First-principles data

Compound  Space group  Method  Remark  Result  observed
rock-salt NbC  Fm-3m  HSE06  the same as its TO mode, since it is a metal in this method  zone-center LO phonon frequency 547 cm^-1  -
cobalt triphosphide (CoP₃)  #204  BEEF-vdW  -  incompressibility 140 GPa  bulk modulus 152 GPa (skutterudite)
Li2ZnSnSe4  Pc  PBE+D3  -  volume per atom 24.1 Å3/atom  volume 24.45 Å³/atom (296 K, diffraction)
CsCl-type cesium iodide  #221  revPBE  -  calculated Eg (direct) 3.75 eV  band gap 6.1 eV (CsCl type, mostly low-temperature values)